Simulation summary

At the DFT-PBEsol level, Au2InBi2 (space group P6_3/mmc, No. 194) (at 6 GPa) shows a calculated energy band gap of 0.0 eV.
According to MACE-MPA-0 (machine-learned potential), SrTiNiAs2 (space group C2, No. 5) has a mean atomic volume of 21 Å³/atom.
According to r²SCAN+rVV10, W4SeTe7 (space group Pm, No. 6) has a CBM effective mass of 0.62 m0.
At the PET-MAD-S 1.6 (machine-learned potential) level, BeZn3TeS3 (space group R3m) (Cm order with 50% unlike pairs) shows an E − E(R3m ordering) of 0.449 meV atom⁻¹.
According to BLYP, ScHf2NbO8 (space group I-4m2, No. 119) (remark: doubtful: it includes the strain energy of another functional's geometry) has a formation energy of -3.2 eV/atom.
According to PET-MAD-S 1.6 (machine-learned potential), VGa (space group Cmcm, No. 63) has a formation energy of -0.2 eV/atom.
At the DFT-PBEsol level, CuAl3As2Se2 (space group P-4m2, No. 115) shows a lowest Γ-point phonon frequency excluding acoustic modes (imaginary reported as negative) of 58.62 cm-1.
At the DFT (LDA) level, Co2PtPd (space group P4/nmm) (remark: without LO-TO splitting) shows a highest optical phonon frequency at Γ of 288 cm-1.
According to DFT (r2SCAN), InAlAs2 (space group P3m1, No. 156) has a mean atomic volume of 26 Å³/atom.
According to PBEsol+DMFT, TiFe2Al (space group P4/mmm) has a highest long-lived on-site d-electron moment in the paramagnetic (PM) phase of 0.396 μ_B, a maximum equal-time d-shell moment of 1.698 μ_B and a quasiparticle mass enhancement factor m*/m_b of 1.541.
According to mTASK, ReSeTe (space group P-1, No. 2) has a harmonic average of the effective mass of holes over crystal directions of 0.651 m0.
According to DFT (r2SCAN), SrLi6F8 (space group R-3, No. 148) (remark: doubtful) has a harmonic average of the effective mass of holes over crystal directions of 4.629 m0.
According to DFT-PBEsol, AgNi8In3 (space group R3m, No. 160) (+0.5% biaxial strain in the (10-10) plane) has a calculated energy band gap of 0.0 eV.
According to DFT (r2SCAN), ZrMn2Al5 (space group I4/mmm) has a total magnetic moment per atom of 0.0 μB per atom.
According to SOGGA, CrPt2 (space group Immm) (remark: not the ground state; doubtful) has a formation energy of -0.2 eV/atom.
At the DFT (LDA) level, Zr2NbS3Te3 (space group P3m1, No. 156) shows a density of states N(E) averaged over approximately E_F ± 0.2 eV of 0.555 states/eV per atom.
At the DFT-PBEsol level, FeCo8 (space group I4/mmm) (+0.8% uniaxial strain along [100]) shows a mean atomic volume of 11 Å³/atom.
According to hybrid DFT (HSE06), W3Pt (space group Pm-3n, No. 223) (+1% biaxial strain in the (001) plane) has a calculated energy band gap of 0.0 eV.
According to DFT-PBEsol, Cu4In2Al2S6TeSe (space group P1, No. 1) (at 2 GPa) has a mean atomic volume of 20 Å³/atom.
At the DFT (r2SCAN) level, L12 CoPt3 shows a total magnetic moment per atom of 0.8 μB per atom. Measurements on it find a saturation moment per atom of 0.7 μB.
According to DFT-PBEsol, Ca3Mg2Au2P4 (space group P-3m1, No. 164) has a shear modulus (VRH average) of 42.00 GPa, a Young's modulus (Voigt–Reuss–Hill average) of 105.3 GPa, an elastic stiffness constant C11 of 156.7 GPa, an elastic stiffness constant C12 of 66.64 GPa, an elastic stiffness constant C13 of 32.22 GPa and an elastic stiffness constant C33 of 96.34 GPa.
At the DFT-PBEsol level, C15 YCo2 (-1.6% biaxial strain in the (111) plane) shows a unit-cell parameter a of 7.008 Å, a ρ of 7.988 g cm⁻³, a mean distance to the closest neighbouring atom of 2.602 Å, a d_min(Co–first shell) of 2.450 Å, a longest Co–neighbour distance in the first coordination sphere of 2.505 Å and a relative change in the (111) interplanar spacing of 1.682 %. Measurements on unstrained YCo2 (cubic Laves phase (C15), Fd-3m) find a = 7.223 Å (X-ray diffraction).
According to rVV10, LiTlO (space group Pmmn, No. 59) has a mean atomic volume of 17 Å³/atom.
At the PET-OMat-S (machine-learned potential) level, CsBiSSe (space group R3m, No. 160) (+1.6% biaxial strain in the (0001) plane) shows a total energy per atom referenced to zero strain of 2.985 meV atom⁻¹ and an average in-plane normal stress (+ tensile, − compressive) of 0.893 GPa.
According to PET-OMat-S (machine-learned potential), Rb3Na3Cd6AsP5 (space group P31m, No. 157) has a mean atomic volume of 28 Å³/atom.
At the DFT-PBEsol level, Pd2Co3In3 (space group P-62m, No. 189) shows a mean atomic volume of 16 Å³/atom.
According to SCAN, MgAl2O4 spinel (space group Fd-3m, No. 227) (-1.5% biaxial strain in the (110) plane, other dimensions held) has a CBM effective mass of 0.40 m0.
At the DFT (r2SCAN) level, Sc4AuHgC2 (space group P-6m2) (remark: doubtful) shows a mean atomic volume of 17 Å³/atom.
According to hybrid DFT (HSE06), Cu2HgSiSeS2Te (space group Cm, No. 8) has a mean atomic volume of 22 Å³/atom.
At the DFT-PBEsol level, Na2TlInBr4 (space group Imma, No. 74) shows a mean atomic volume of 30 Å³/atom.
At the hybrid DFT (HSE06) level, Sn2MnTe2F2 (space group P-4m2) shows a calculated energy band gap of 1.1 eV.
At the OFR2 level, Ba2CuF6 (space group I4/mmm, No. 139) shows a density of states N(E) averaged over approximately E_F ± 0.2 eV of 0.093 states/eV per atom, a spin polarization around the Fermi energy of -99.98 % and a largest single-site spin moment (m_max) of 0.718 μ_B.